First-principles data

Crystal & Space group & Case & Method & Remark & Result & measured \\
\hline
trigonal ordered SnZn₂Se₀.₅Te₂.₅ & No. 156 & - & PBEsol & - & shear modulus (Hill average) 21.85 GPa; Young's modulus (Hill average) 58.19 GPa; elastic constant C11 82.33 GPa; elastic constant C12 46.72 GPa; elastic constant C13 41.39 GPa; elastic constant C33 94.41 GPa & - \\
orthorhombic Li₂SnO₃ & No. 65 & +2.4% uniaxial deformation along [100], cell otherwise fixed & PBEsol & without LO-TO splitting & highest zone-center phonon frequency 601 cm-1 & - \\
ScTiN & P-6m2 & - & PET-OMAD-S (machine-learned potential) & - & shear modulus (Hill average) 66.19 GPa; Young's modulus (Hill average) 167.6 GPa; elastic constant C11 259.8 GPa; elastic constant C12 80.79 GPa; elastic constant C13 42.64 GPa; elastic constant C33 229.6 GPa & - \\
orthorhombic CN & No. 58 & (010) in-plane biaxial strain of -4.5% & HISS & without LO-TO splitting & highest zone-center phonon frequency 1610 cm-1 & unstrained CN (Pbca): highest zone-centre phonon 2340 cm⁻¹ (20 K, Raman spectroscopy) \\
rhombohedral Mg₃Zn₄Se₇ & No. 160 & - & PBEsol & - & mean electron effective mass 0.13 m_e & - \\
orthorhombic InAg₂Bi & No. 59 & - & PBEsol & - & lowest optical phonon at the zone centre (negative if imaginary) 21.98 cm⁻¹ & - \\
CaMgGe & P63/mmc & - & GAM & doubtful: it relaxed to a cell whose proportions differ from the given one's by over 8% & volume 23.8 Å³/atom & - \\
tetragonal ZrRhPtIn & No. 119 & - & PBEsol & doubtful & Drude plasma energy (in the basal plane) 1.578 eV; resistivity times mean free path, ρλ (in the basal plane) 77.41 10⁻¹⁶ Ω m² & - \\
trigonal Hg₅ZnSe₂Te₄ & No. 156 & - & PET-OMAD-S (machine-learned potential) & - & volume 31.6 Å³/atom & - \\
orthorhombic Co₂TaAl₃ & No. 65 & - & r²SCAN & - & volume 13.4 Å³/atom & - \\
L10 AuCu & No. 123 & ε_[100] = -1%, uniaxial & EAM (force field) & without LO-TO splitting & highest zone-center phonon frequency 214 cm-1 & - \\
orthorhombic ordered Ga₀.₅Al₀.₅BP₂ & No. 38 & - & r²SCAN & - & hole mass (harmonic mean over directions) 0.277 m_e & - \\
orthorhombic LuTaN₂O & No. 26 & - & MACE-MPA-0 (machine-learned potential) & - & lowest optical phonon at the zone centre (negative if imaginary) 84.57 cm⁻¹ & - \\
orthorhombic YLaSi₂ & No. 26 & - & SOGGA & - & density of states within about 0.2 eV of the Fermi level 0.660 states/eV per atom & - \\
monoclinic K₂AgTlI₄ & No. 10 & - & PET-OMat-S (machine-learned potential) & - & formation energy -1.03 eV/atom & - \\
tetragonal NaCd₂InS₄ & No. 121 & - & LDA & - & volume 24.7 Å³/atom & - \\